Calculated properties

tetragonal Al5 Cu1 W2 (P4/mmm) (biaxially strained by -1.6% in the (110) plane) was studied in PBE (remark: doubtful: the result may have an error that comes from the set-up or the analysis), where its E_strain equals 10.23 meV atom⁻¹.

Within PBEsol, HfZr3Si4 (Pm) is found to have a calculated band-gap energy of 0.00 eV.

Within PBE0, orthorhombic Cu2 Hg1 Si1 Te4 (Aem2) (remark: doubtful: it includes the strain energy of another functional's geometry) is found to have a configurational energy (I-42m ordering taken as zero) of 24.71 meV atom⁻¹.

tetragonal C1 In2 K1 P1 (P4mm) (biaxially strained by -0.75% in the (110) plane) was studied in r²SCAN, where its strain perpendicular to the (110) plane equals 0.236 %.

Within PBEsol, a sheet of Br1 Cl1 O2 Sb2 (+1.2% in-plane uniaxial strain perpendicular to the shortest lattice vector) is found to have a lattice parameter a of 3.736 Å, a unit-cell parameter b of 7.597 Å, an avg. NN distance r_NN of 2.500 Å, a thickness between the outermost atoms of 5.554 Å, a minimum first-shell coordination distance d_min of O of 2.232 Å and a longest O bond length in the first coordination shell of 2.264 Å.

A sheet of ordered Hg0.5Zn0.5I2 was studied in LDA, where its valence band maximum below the vacuum level equals 6.06 eV.

tetragonal O2 Sn1 (I4/m) (uniaxial strain ε = +0.8% along [001]) was studied in PET-OMat-S (machine-learned potential), where its volume equals 15.8 Å3/atom. When unstrained O2 Sn1 (P42/mnm) is measured, the volume is 11.92 Å³/atom (diffraction).

Within Buckingham (force field), anatase TiO2 (I41/amd) (-1.5% biaxial strain in the (001) plane) is found to have a volume of 11.2 Å3/atom. As measured, unstrained TiO2 (I41/amd) has a volume of 11.35 Å³/atom (298 K, diffraction).